Calculated properties

r²SCAN run on V2SbAsO6 (R3) finished: volume = 14.6 Å³ per atom
r²SCAN run on Cs2MnV2O6Br2 (Cmm2) finished: volume = 22.3 Å³ per atom
r2SCAN+D3 run on C2N4S2 (C2/m) finished: volume = 15.8 Å³ per atom
r²SCAN run on K3Y3Sb4 (I-43d) finished: volume = 37.1 Å³ per atom
r²SCAN run on NaLuS2 (sodium lutetium sulfide) (C2/m) finished: volume = 21.2 Å³ per atom [measured: NaLuS2 (R-3m): volume 21.49 Å³/atom (293 K, diffraction)]
r²SCAN run on MoMnCo21B6 (F-43m) finished: volume = 9.7 Å³ per atom
r²SCAN run on Mn3B10 (P2/m) finished: volume = 7.3 Å³ per atom
PBE run on DyRhTe (F-43m) finished: volume = 23.1 Å³ per atom
r²SCAN run on CuCr2VO6 (R3) finished: volume = 9.7 Å³ per atom
r2SCAN+rVV10 run on Cs2LiScI6 (Fm-3m) finished: volume = 39.5 Å³ per atom
PBE run on Li3VS4 (P-43m) finished: volume = 26.6 Å³ per atom
r²SCAN run on SrCaSi2N4 (P21) finished: volume = 12.5 Å³ per atom
r²SCAN run on PbTi(AsO4)2 (C2/m) finished: volume = 14.0 Å³ per atom
r²SCAN run on Nd8Pt9Sb7 (F-43m) finished: volume = 25.2 Å³ per atom
r2SCAN+rVV10 run on Tl4BaTe3 (P4/ncc) finished: volume = 35.4 Å³ per atom
r²SCAN run on Ir2S3 (diiridium trisulfide) (Pbcn), nonmagnetic calculation finished: volume = 15.8 Å³ per atom